compound & symmetry & system & experiment & functional & volume [Å³/atom] \\
\hline
bcc V & - & (110) biaxial strain, ε = +1.5% & unstrained V (Im-3m): volume 13.83 Å³/atom (298 K, diffraction) & PBE & 14 \\
TiAl3-type TaPd3 & - & - & volume 15.01 Å³/atom (diffraction) & CHGNet 0.3.0 (machine-learned potential) & 16 \\
scheelite-type LuVO4 & I41/a & - & LuVO4 (I41/amd): volume 12.80 Å³/atom (298 K, diffraction) & PBEsol & 11 \\
ordered Sn0.2Si0.8C & Imm2 & (001) biaxial strain, ε = -0.5% & - & GFN1-xTB (tight binding) & 12 \\
PtCu5 & Cmmm & -2% [001] uniaxial strain & - & r²SCAN & 12 \\
rhombohedral BiAlO3 & - & - & - & r2SCAN+D4 & 11 \\
ZnSiN2 & R3m & -3% biaxial strain in the (10-10) plane & - & PBEsol & 10 \\
SnSi2O6 & C2 & under 3 GPa pressure & - & PBE & 14 \\
MnBiS2Cl & C2/m & +2% biaxial strain in the (001) plane & unstrained MnBiS2Cl (Pnma): volume 22.68 Å³/atom (diffraction) & PBEsol & 22 \\
HfNbTi2Si4 & Pmmm & under 10 GPa pressure & - & PET-MAD-S 1.6 (machine-learned potential) & 14 \\
CsCl-type TlI & - & - & volume 36.99 Å³/atom (diffraction) & PBEsol & 35 \\
TaMoGeSi3 & Amm2 & (001) biaxial strain, ε = +0.75% & - & PET-OMAD-S (machine-learned potential) & 14 \\
Ba2ScNbO6 & P4/mmm & - & - & SCAN & 14 \\
CdSiN2 & R3m & under 4 GPa pressure & - & PBE+D3 & 12 \\
ordered MgS0.5Se0.5 & P4/mmm & +1.5% [110] uniaxial strain & - & PBEsol & 19 \\
β-Cu2Se & - & - & Cu2Se (F-43m): volume 16.60 Å³/atom (diffraction) & PET-OMAD-S (machine-learned potential) & 16 \\